Q: What does DFT (r2SCAN) give for LuC<sub>3</sub>O<sub>6</sub>H<sub>3</sub> (space group R3m) (remark: without LO-TO splitting)?
A: The top optical phonon is 3085 cm-1.

Q: What does r²SCAN+D3(BJ)-ATM+SOC give for WPtAg (space group P4/nmm) (-2.4% biaxial strain in the (001) plane)?
A: The density of states within about 0.2 eV of the Fermi level is 0.479 states/eV per atom, the energy relative to the unstrained cell is 22.52 meV/atom and the mean in-plane stress, positive in tension is -9.215 GPa.

Q: What does TPSS give for CsRbLi4Br6 (space group C2/m)?
A: The calculated smallest direct gap is 4.611 eV.

Task: estimate the r²SCAN+SOC result for CsRbGeF4Br2 (space group I-4m2).
Answer: hole mass (harmonic mean over directions) 2.991 m_e and energy of mixing from Rb2GeF4Br2 and Cs2GeF4Br2 in the I4/mmm structure 5.581 meV/atom

Task: estimate the rSCAN result for ordered SrNiRuSi<sub>0.5</sub>Ge<sub>1.5</sub> (space group C2) (remark: doubtful: it includes the strain energy of another functional's geometry).
Answer: energy of mixing from SrNiRuGe2 and SrNiRuSi2 in the I-4m2 structure -2.250 meV/atom

Task: estimate the DFT (PBEsol) result for orthorhombic potassium niobate (-2.4% (001) biaxial strain) (remark: without LO-TO splitting).
Answer: top optical phonon 624 cm-1
When unstrained KNbO3 (orthorhombic perovskite, Amm2) is measured, the highest zone-centre phonon is 602 cm⁻¹ (ceramic, 300 K, Raman scattering).

Q: What does WC give for MoAs<sub>2</sub> (molybdenum diarsenide) (space group C2/m)?
A: The density of states within about 0.2 eV of the Fermi level is 0.368 states/eV per atom.

Task: estimate the DFT (r2SCAN) result for HfMnPdRh (space group F-43m) (remark: without LO-TO splitting).
Answer: top optical phonon 195 cm-1

Q: What does DFT (PBEsol) give for Ca<sub>2</sub>PdZn<sub>3</sub> (space group R-3m)?
A: The lowest optical phonon at the zone centre (negative if imaginary) is 102.6 cm⁻¹, the resistivity from phonons at 300 K (in the basal plane) is 13.93 μΩ cm, the resistivity from phonons at 300 K (along c) is 16.69 μΩ cm, the electron-phonon coupling constant λ is 0.435 and the electrons' mean free path at 300 K is 7.504 nm.

Task: estimate the MS1 result for Mg<sub>2</sub>Pd (space group P-3m1).
Answer: volume 17.4 Å³/atom

Q: What does DFT (PBEsol) give for Ca4H6BrCl (space group C2/m) (+0.75% biaxial strain in the (010) plane)?
A: The lowest optical phonon at the zone centre (negative if imaginary) is 96.62 cm⁻¹, the mean electronic relative permittivity is 5.028 and the long-wavelength refractive index (mean over directions) is 2.242.

Q: What does DFT (PBEsol) give for O<sub>8</sub>Se<sub>3</sub>Te (space group C2)?
A: The energy of formation is -0.82 eV/atom.

Q: What does mBJ give for LaNaSe<sub>2</sub> (space group P-3m1)?
A: The hole mass (harmonic mean over directions) is 0.870 m_e.

Q: What does DFT (PBEsol) give for K<sub>2</sub>SnTe<sub>4</sub>Zn<sub>2</sub> (space group C2/m) (remark: without LO-TO splitting)?
A: The top optical phonon is 194 cm-1.

Q: What does HSE06+D3 give for gamma′-gallium selenide?
A: The lattice constant a is 3.772 Å, the lattice constant c is 24.51 Å, the density is 4.906 g/cm³ and the mean distance to the nearest neighbour is 2.452 Å.
Measurements on GaSe (phase not stated) find a density of 5.03 g/cm³ (298 K).

Task: estimate the rev-vdW-DF2 result for AlMo<sub>2</sub>W (space group Fm-3m).
Answer: volume 15.5 Å³/atom